Computed values

WTaB<sub>4</sub> (space group P-6m2) | PET-OMat-S (machine-learned potential) | E<sub>f</sub>: -0.46 eV per atom
ZnK6Se4 (space group #186) | PET-OMat-S (machine-learned potential) | E<sub>f</sub>: -1.09 eV per atom
L12 Ni<sub>3</sub>Pt (space group Pm-3m) | DFT-PBEsol (remark: doubtful: it includes the strain energy of another functional's geometry) | E<sub>f</sub>: -0.04 eV per atom
21R-SiC (space group R3m) | revTPSS (remark: doubtful: it includes the strain energy of another functional's geometry) | E<sub>f</sub>: -0.37 eV per atom; vs experimental value: SiC (F-43m): formation enthalpy -73.1 kJ/mol, or -0.379 eV per atom (give or take 0.033, at 298 K)
Sn<sub>4</sub>S<sub>5</sub>Se<sub>2</sub>Te (space group Cm) | rSCAN (remark: doubtful: it includes the strain energy of another functional's geometry) | E<sub>f</sub>: -0.41 eV per atom
CuNi<sub>3</sub> (space group I4/mmm) | SevenNet-0 (machine-learned potential) | E<sub>f</sub>: 0.02 eV per atom
KScHf2O6 (space group P4/mmm) | revTPSS (remark: doubtful: it includes the strain energy of another functional's geometry) | E<sub>f</sub>: -2.99 eV per atom
AlInSc<sub>2</sub>N<sub>4</sub> (space group R-3m) | DFT-PBE (remark: doubtful: it includes the strain energy of another functional's geometry) | E<sub>f</sub>: -1.28 eV per atom